First-principles data

With r2SCAN, we obtain for MnCo$_{4}$Tl$_{2}$In (space group Pmmm) (remark: doubtful) an atomic volume of 15.3 Å³/atom. Calculations on MgV2O6 (space group C2/m) with r2SCAN (remark: doubtful: the cells may differ in a second way, such as a distortion that only some of them made, so their differences needn't come from the stated change) yield an atomic volume of 13.0 Å³/atom. As measured, MgV2O6 (C2/m) has a volume of 11.28 Å³/atom (diffraction). Calculations on FrAgF5 (space group C2/m) (+2% biaxial strain in the (010) plane) with MGGAC yield a computed bandgap energy of 0.00 eV. Calculations on In$_{3}$Ga$_{2}$P$_{3}$As$_{2}$ (space group Imm2) with MACE-MPA-0 (machine-learned potential) yield a lowest zone-centre optic mode frequency (negative when imaginary) of 52.73 1/cm. With HSE06, we obtain for Cs$_{2}$AgAuTe$_{2}$ (space group P$\bar{6}$m2) ([0001] axis strained uniaxially by -1%) a computed bandgap energy of 0.30 eV. With r2SCAN, we obtain for MgCdZn$_{4}$Se$_{2}$Te$_{4}$ (space group C222) (+2.4% shear, axes [100] and [010]) a static k value of 10.0. Calculations on TaAsO$_{5}$ (space group P4/nmm) with PBEsol (remark: doubtful) yield a m$_{h}$* (harmonic average over directions) of 2.775 mₑ. With r2SCAN+SOC, we obtain for CoIrSi$_{4}$ (space group R$\bar{3}$m) an atomic volume of 13.8 Å³/atom. With MACE-MPA-0 (machine-learned potential), we obtain for KVCl$_{3}$ (space group P6$_{3}$/mmc) (remark: not the ground state) an atomic volume of 25.4 Å³/atom. With r2SCAN, we obtain for Ir$_{2}$Ag (space group I4/mmm) a ρ$_{calc}$ of 17.79 g cm⁻³, a mean nearest-neighbour distance of 2.653 Å, a cell length a of 2.740 Å, a unit cell dimension c of 12.24 Å and a mean bond length between the Ag site and its 12 nearest neighbours of 2.861 Å. Calculations on SrBiPO6 (space group P312) with PBEsol yield an atomic volume of 13.4 Å³/atom. Calculations on MoZr$_{2}$TiN$_{4}$ (space group Pmm2) with HSE06 yield a computed bandgap energy of 0.00 eV. Calculations on ZrAuAl (space group F$\bar{4}$3m) (biaxial ε$_{∥}$ = +2%, (001) plane) with PBEsol yield a strain energy per atom of 9.392 meV/atom and a mean in-plane normal stress in the tension-positive convention of 3.668 GPa. Calculations on Sr$_{2}$AsCl (space group R$\bar{3}$m) (biaxial ε$_{∥}$ = +3%, (0001) plane) with SevenNet-l3i5 (machine-learned potential) yield an atomic volume of 32.9 Å³/atom. With MACE-MPA-0 (machine-learned potential), we obtain for InAl$_{3}$N$_{3}$As (space group R3m) (+1.5% equibiaxial strain in (0001), other strain components zero) a lowest zone-centre optic mode frequency (negative when imaginary) of 72.97 1/cm. Calculations on ScAl$_{3}$N$_{4}$ (space group P3m1) (-3% equibiaxial strain in (0001), other strain components zero) with PBEsol yield a strain energy per atom of 30.03 meV/atom and a mean in-plane normal stress in the tension-positive convention of -14.94 GPa. With PET-MAD-S 1.6 (machine-learned potential), we obtain for molybdenum diarsenide (space group C2/m) an atomic volume of 17.2 Å³/atom. Experiment gives MoAs2 (C2) a volume of 16.77 Å³/atom (diffraction). With r2SCAN0, we obtain for carborundum (space group P$\bar{6}$m2) (1 GPa) a computed bandgap energy of 3.33 eV. Measurements on SiC (α (hexagonal), P63mc) at ambient pressure find a band gap of 2.9 eV. With PBEsol, we obtain for Mg$_{4}$GeSe$_{5}$ (space group I4/m) a speed of sound (shear waves, polycrystal) of 3.038 km s⁻¹ and an elastic-constant Debye temperature T$_{D}$ of 365.4 K. Calculations on B1 scandium monoselenide (biaxial ε$_{∥}$ = +1.5%, (110) plane) with HSE06 (remark: without LO-TO splitting) yield a maximum zone-center phonon frequency (no LO-TO splitting) of 247 1/cm. Calculations on Ta$_{2}$Co$_{2}$Ir$_{3}$Rh (space group Fmmm) with HSE06 (remark: without LO-TO splitting) yield a maximum zone-center phonon frequency (no LO-TO splitting) of 267 1/cm. With PBEsol, we obtain for FrRb$_{2}$Ag$_{3}$As$_{2}$ (space group R$\bar{3}$m) (in the FrRb$_{2}$Ag$_{3}$P$_{2}$ lattice) (remark: without LO-TO splitting) a maximum zone-center phonon frequency (no LO-TO splitting) of 245 1/cm. With PBEsol, we obtain for In$_{5}$Ge (space group Cmmm) an atomic volume of 24.3 Å³/atom. Calculations on In2Si (space group I4/mcm) with SevenNet-l3i5 (machine-learned potential) (remark: doubtful: it relaxed to a cell whose proportions differ from the given one's by over 8%) yield a lowest zone-centre optic mode frequency (negative when imaginary) of -110.8 1/cm.